Simulation summary

Calculations on epsilon-Bi2O3 (ε = +2% along [100], all other strain components zero) with DFT-HSE06 yield a calculated band gap of 3.24 eV. Measurements on unstrained Bi2O3 (β) find a band gap of 2.75 eV (powder, particles about 150 nm).
With r2SCANh, we obtain for MgGa2SSe3 in P1 (+2% uniaxial strain along [001]) a calculated smallest direct gap of 3.099 eV.
With DFT-HSE06, we obtain for CsNa2VSe4 in I-42m a volume of 32.2 Å³ per atom.
Calculations on AgBa2CuF2Te2 in P-4m2 with DFT-HSE06 yield an energy of formation of -2.14 eV per atom.
With MS1, we obtain for MnNi3S2Se2 in Cmm2 a density of states within about 0.2 eV of the Fermi level of 0.582 states/eV per atom.
Calculations on Cd5ZnSe3Te3 in P3m1 with MS1 (remark: doubtful: it includes the strain energy of another functional's geometry) yield an energy of formation of -0.52 eV per atom.
Calculations on B4Ir2Ti in Immm with WC yield a density of states within about 0.2 eV of the Fermi level of 0.316 states/eV per atom.
Calculations on GeMn3 in P63/mmc with DFT-PBEsol yield a density of states within about 0.2 eV of the Fermi level of 1.285 states/eV per atom, a spin polarisation near the Fermi level of 51.72 %, a largest spin moment on one atom of 1.461 μB, a magnetocrystalline anisotropy (positive for an easy axis) of -0.152 meV/atom, a magnetocrystalline anisotropy per volume (positive for an easy axis) of -2.121 MJ/m³ and an orbital moment of the most magnetic element of 0.013 μB. In the lab, GeMn3 (P63/mmc) shows an ordered moment of 2.2 μB (hexagonal, breathing kagome, for Mn, 10 K, polarized neutron diffraction). In the lab, GeMn3 (D0_22, I4/mmm) shows a magnetic anisotropy constant of 0.91 MJ/m³ (298 K).